compound	space group	case	theory	remark	result	experiment
ordered Hf0.5Ti0.5O2	I-4m2, no. 119	-	r2SCAN	-	volumetric mass density 6.325 g/cm^3; average nearest-neighbor distance ⟨d_NN⟩ 1.982 Å; length of lattice vector a 3.889 Å; mean distance between the hafnium site and the 6 closest atoms 2.063 Å	Hf0.5Ti0.5O2 (Pbcn): density 7.21 g/cm³
BaPdO3	Pm-3m, no. 221	-	PBEsol	-	volume 13.1 Å³/atom	-
Sr2AuBiO6	C2/m, no. 12	+0.8% (010) biaxial strain	r2SCAN+D3(BJ)-ATM	-	relative permittivity ε_r (electronic contribution, averaged over directions) 4.951; long-wavelength index of refraction (isotropic average) 2.225	-
CaZn2P	Cm	on the lattice of CaAu2P	HISS	-	computed energy band gap 0.00 eV	-
BeZn3Se2Te2	Pmm2	-	HSE12s	-	computed energy band gap 2.44 eV	-
Cu2HgTe2	Pmmn, no. 59	-	PET-OMat-S (machine-learned potential)	without LO-TO splitting	highest Γ-point phonon frequency 159 cm^-1	-
IrSn2	Fm-3m, no. 225	-	revTPSS	-	volume 21.2 Å³/atom	volume 21.22 Å³/atom (diffraction)
GdSnO	C2/m, no. 12	-	SevenNet-l3i5 (machine-learned potential)	-	modulus of rigidity (Hill average) 21.38 GPa; modulus of elasticity (Hill average) 58.40 GPa; ω_max(Γ) of the simulation cell 412.1 cm^-1; Poisson's ratio (Voigt–Reuss–Hill average) 0.366; aggregate compressional wave velocity V_P 3.690 km/s; shear sound speed (polycrystalline) 1.697 km/s	-
Ba2Ta2O7	Imma, no. 74	-	vdW-DF2	-	volume 15.8 Å³/atom	-
ordered Al0.25In0.75P0.75Sb0.25	Pm, no. 6	uniaxial [100] strain of +2.4%, laterally clamped	PET-MAD-S 1.6 (machine-learned potential)	-	strain energy per atom 4.184 meV atom⁻¹; stress along the uniaxial loading direction (positive for tension) 2.081 GPa	-
BaScGeF	P4/nmm	on the lattice of BaAlGeF	HSE06	doubtful	computed smallest valence-to-conduction band gap at the same k-point 0.502 eV	-
Sc2SbBi	P63/mmc, no. 194	under 2 GPa pressure	r2SCAN	-	volume 25.8 Å³/atom	-